{"compound": "monoclinic CaLaFeTiO6", "space_group": "Pc", "method": "r2SCAN+U", "computed minimum direct energy gap [eV]": 2.58}
{"compound": "low-temperature 2H-barium manganite", "method": "r2SCAN+U", "computed minimum direct energy gap [eV]": 2.87}
{"compound": "Ca2SiF8", "space_group": "C2/m", "method": "r²SCAN", "computed minimum direct energy gap [eV]": 8.20}
{"compound": "monoclinic BaMg3TiN4", "space_group": "Cm", "method": "r²SCAN", "computed minimum direct energy gap [eV]": 2.89}
{"compound": "monoclinic In4P6N12S", "space_group": "Cm", "method": "r²SCAN", "computed minimum direct energy gap [eV]": 1.23}
{"compound": "CdCl2-type cobalt(II) chloride", "space_group": "R-3m", "observed": "optical gap 3.35 eV (single crystal, charge-transfer absorption edge)", "method": "r2SCAN+U+rVV10", "computed minimum direct energy gap [eV]": 3.21}
{"compound": "orthorhombic Ti3GeO8", "space_group": "C222", "method": "r²SCAN", "computed minimum direct energy gap [eV]": 2.80}
{"compound": "orthorhombic zinc selenite (ZnSeO3)", "space_group": "Pbca", "method": "r²SCAN", "computed minimum direct energy gap [eV]": 4.70}